| Formula | Symmetry | Case | Theory | Remark | Result | experiment |
|---|---|---|---|---|---|---|
| ZnV2O6 | C2 | - | HSE06 | doubtful: this method may have relaxed the cell to another structure than the given one | calculated widest band gap in the vicinity of the Fermi level 4.111 eV; calculated highest occupied to lowest unoccupied eigenvalue gap 4.111 eV | ZnV2O6 (C2/m): band gap 2.09 eV (powder, diffuse reflectance) |
| SrPd₂ZnAl (100) | I4̄m2 | 4.2 Å slab | PET-OMat-S (machine-learned potential) | - | surface energy γ 0.84 J/m² | - |
| Sr₃CaPd₄Cu₂Ge₆ | Cm | - | r²SCAN | - | average bond length from Ca to its 14 closest atoms 3.285 Å; average bond length from Sr to its 14 closest atoms 3.328 Å | - |
| SrMg₂InSn (100) | I4mm | 7.0 Å slab | r2SCAN+SOC | doubtful: it includes the strain energy of another functional's geometry | surface energy γ 0.86 J/m² | - |
| SrPtIn (101̄0) | P6̄2m | 6.6 Å slab | HSE06 | doubtful: it includes the strain energy of another functional's geometry | surface energy γ 0.75 J/m² | - |
| Y6In5Ga | Cmmm | (100) surface, 7.8 Å film | PBEsol | - | near-Fermi-level density of states (DOS, window half-width ≈ 0.2 eV) 1.172 states/eV per atom | - |
| MnCoNiSe₃ | P2₁/m | - | r²SCAN | doubtful | net spin moment 0.74 μB/atom | - |
| Cs₂MoOF₅ | - | (100) slab, approximately 10 Å thick, {110} in cubic notation, with chlorine replacing the outermost fluorine | HSE12 | - | net spin moment 0.11 μB/atom | - |
| MgScTi₄Co₆ | I4/mmm | - | MACE-MPA-0 (machine-learned potential) | - | Hill-averaged shear modulus GH 59.59 GPa; Young's modulus (Voigt–Reuss–Hill average) 156.2 GPa; highest zone-center phonon frequency of the computed cell 304.5 cm⁻¹; excess enthalpy over a mechanical mixture of P4/mmm ScTi₂Co₃ and P4/mmm MgTi₂Co₃ -9.866 meV/atom; isotropic Poisson ratio (VRH) 0.311; polycrystalline longitudinal sound velocity 5.906 km s⁻¹ | - |
| Zr₁₂S₆Se₁₇Cl | - | 2D sheet | HSE06 | - | vacuum work function 5.20 eV | - |
| alpha-Sr₂VO₄ | I4/mmm | - | PBEsol | - | near-Fermi-level density of states (DOS, window half-width ≈ 0.4 eV) 0.294 states/eV per atom; spin polarisation near the Fermi level 70.37 %; highest spin magnetic moment among all atomic sites 0.595 μ_B | - |
| NbMo₈ (110) | I4/mmm | 13.3 Å slab | r2SCAN+D3(BJ) | - | near-Fermi-level density of states (DOS, window half-width ≈ 0.2 eV) 0.683 states/eV per atom | - |
| PtZn₃ (100) | Pmmn | 6.5 Å slab | optB88-vdW | doubtful: it includes the strain energy of another functional's geometry | surface energy γ 1.29 J/m² | - |
| Ra2SrPo3 | P-3m1 | (10-10) surface, 4.4 Å film | HSE06 | - | ionization potential (IP) 4.61 eV | - |
| TiWCo₄ | P6̄m2 | - | r²SCAN | - | near-Fermi-level density of states (DOS, window half-width ≈ 0.4 eV) 1.187 states/eV per atom; spin polarisation near the Fermi level -22.44 %; highest spin magnetic moment among all atomic sites 1.581 μ_B | - |
| MnPt₆Ni₅ | P2/m | - | MACE-MPA-0 (machine-learned potential) | without LO-TO splitting | maximum zone-center phonon frequency (no LO-TO splitting) 234 cm⁻¹ | - |